DFT results

With LDA, we obtain for cubic TaNaO3 a volume of 12.0 Å³ per atom. Experimentally, TaNaO3 (Pm-3m) has a volume of 12.15 Å³/atom (diffraction). With r2SCAN, we obtain for Zn2CdMgO4 (P3m1) (+2.25% isotropic strain within the (0001) plane) a volume of 13.2 Å³ per atom.